Simulation summary

SiC [Cm, no. 8] by DFT (PBE) → D(E) averaged from about 0.2 eV below to about 0.2 eV above E_F 0.170 states/eV per atom
HfVNbN₃ [Imm2, no. 44], in the HfTiNbN₃ lattice by DFT (PBEsol) → D(E) averaged from about 0.2 eV below to about 0.2 eV above E_F 0.449 states/eV per atom
Ta₃Mn₃Sn₂ [P6̄m2, no. 187] by DFT (PBEsol) → D(E) averaged from about 0.2 eV below to about 0.2 eV above E_F 0.900 states/eV per atom, spin polarisation in the vicinity of the Fermi level -15.22 %, largest atomic spin magnetic moment 1.938 μB
Ti₅Nb [Pmm2, no. 25], under biaxial strain of -3% in the (001) plane, other dimensions fixed by DFT (PBEsol) → D(E) averaged from about 0.2 eV below to about 0.2 eV above E_F 1.143 states/eV per atom, average in-plane normal stress (+ tensile, − compressive) -10.39 GPa
fcc Al, R3̄m symmetry prior to optimization by optB88-vdW → D(E) averaged from about 0.2 eV below to about 0.2 eV above E_F 0.408 states/eV per atom, average electron speed at the Fermi level 14.59 10⁵ m/s, arithmetic mean of the Voigt and Reuss shear moduli 18.49 GPa, Hill Young's modulus E_H 50.89 GPa, E − E_hcp -31.28 meV per atom; vs experiment: shear modulus = 25 GPa, Young's modulus = 70.3 GPa (293 K)
ordered Hf₀.₅Zr₀.₅N [P6̄m2, no. 187] by DFT (r2SCAN) → D(E) averaged from about 0.2 eV below to about 0.2 eV above E_F 0.261 states/eV per atom
CuAl₃ [I4/mmm, no. 139] by WC → D(E) averaged from about 0.2 eV below to about 0.2 eV above E_F 0.335 states/eV per atom, average electron speed at the Fermi level 12.79 10⁵ m/s
CrMoN₂ [P3̄m1, no. 164], pressurized to 8 GPa by DFT (LDA) (remark: doubtful) → D(E) averaged from about 0.2 eV below to about 0.2 eV above E_F 0.658 states/eV per atom, average electron speed at the Fermi level 4.494 10⁵ m/s
NaPt₃Al [P6/mmm, no. 191], uniaxial [0001] strain of +1% by TPSS (remark: doubtful) → D(E) averaged from about 0.2 eV below to about 0.2 eV above E_F 0.334 states/eV per atom
zinc-blende TaC by DFT (PBEsol) → D(E) averaged from about 0.2 eV below to about 0.2 eV above E_F 0.356 states/eV per atom, average electron speed at the Fermi level 7.016 10⁵ m/s
NaAlSi [P4/nmm, no. 129], uniaxial [001] strain of +1.5% by vdW-DF-cx → D(E) averaged from about 0.2 eV below to about 0.2 eV above E_F 0.137 states/eV per atom, E(ε) − E(0) 0.871 meV per atom, uniaxial stress (tension positive) 0.866 GPa
VGaP [P6̄2m, no. 189], in the TaGaP lattice by DFT (PBE) → D(E) averaged from about 0.2 eV below to about 0.2 eV above E_F 0.818 states/eV per atom
Sc₃BPb [Pm3̄m, no. 221] by DFT (PBE) → D(E) averaged from about 0.2 eV below to about 0.2 eV above E_F 0.272 states/eV per atom
NbVN₂ [Pmm2, no. 25] by DFT (PBE) → D(E) averaged from about 0.2 eV below to about 0.2 eV above E_F 0.136 states/eV per atom
BaMnAu₂ [P4/mmm, no. 123], (110)-plane biaxial strain: -0.5% by DFT (PBE) → D(E) averaged from about 0.2 eV below to about 0.2 eV above E_F 0.642 states/eV per atom, average electron speed at the Fermi level 5.003 10⁵ m/s, spin polarisation in the vicinity of the Fermi level -43.06 %, largest atomic spin magnetic moment 4.187 μB
CrB-type YbSi by LDA (VWN) (remark: doubtful: the average over energy may be far from the value at the Fermi level itself, and can even change the other way) → D(E) averaged from about 0.2 eV below to about 0.2 eV above E_F 2.189 states/eV per atom
TaRhRu2 [P4/mmm] by DFT (PBEsol) → D(E) averaged from about 0.2 eV below to about 0.2 eV above E_F 0.952 states/eV per atom, average electron speed at the Fermi level 4.708 10⁵ m/s, isotropically averaged Drude plasma energy 7.080 eV, ab-plane unscreened plasma frequency 7.081 eV, ħω_p,c 7.079 eV, orientation-averaged ρλ product 5.804 10⁻¹⁶ Ω m²
rock-salt SnAs [Fm3̄m, no. 225] by DFT (PBE) → D(E) averaged from about 0.2 eV below to about 0.2 eV above E_F 0.330 states/eV per atom, average electron speed at the Fermi level 14.46 10⁵ m/s, arithmetic mean of the Voigt and Reuss shear moduli 34.15 GPa, Hill Young's modulus E_H 86.99 GPa, c11 141.0 GPa, c12 25.49 GPa
RuIr₃Ni₂Si₃ [P3m1, no. 156], uniaxial [0001] strain of -1% by DFT (r2SCAN) → D(E) averaged from about 0.2 eV below to about 0.2 eV above E_F 0.650 states/eV per atom
Zr₂AlC MAX phase by DFT (PBEsol) → D(E) averaged from about 0.2 eV below to about 0.2 eV above E_F 0.331 states/eV per atom
WC [P6̄m2, no. 187], in the NbC lattice by DFT (PBE) → D(E) averaged from about 0.2 eV below to about 0.2 eV above E_F 0.173 states/eV per atom, average electron speed at the Fermi level 4.579 10⁵ m/s
PtSn₄ [Ccce, no. 68], (001)-plane biaxial strain: -1.5% by DFT (LDA) → D(E) averaged from about 0.2 eV below to about 0.2 eV above E_F 0.283 states/eV per atom, E(ε) − E(0) 4.962 meV per atom, average in-plane normal stress (+ tensile, − compressive) -2.518 GPa
WReS₄ [Cm, no. 8], (100)-plane biaxial strain: +3% by DFT (r2SCAN) (remark: doubtful: the average over energy may be far from the value at the Fermi level itself, and can even change the other way) → D(E) averaged from about 0.2 eV below to about 0.2 eV above E_F 0.426 states/eV per atom
B2 NiAl [Pm-3m] by r2SCAN+rVV10 → D(E) averaged from about 0.2 eV below to about 0.2 eV above E_F 0.399 states/eV per atom, arithmetic mean of the Voigt and Reuss shear moduli 85.57 GPa, Hill Young's modulus E_H 221.3 GPa, c11 234.1 GPa, c12 150.4 GPa, c44 137.6 GPa; vs experiment: shear modulus = 71.5 GPa (polycrystal, 295 K), Young's modulus = 188 GPa, C11 = 212 GPa (B2, single crystal, 298 K), C12 = 137 GPa, C44 = 116.8 GPa (single crystal)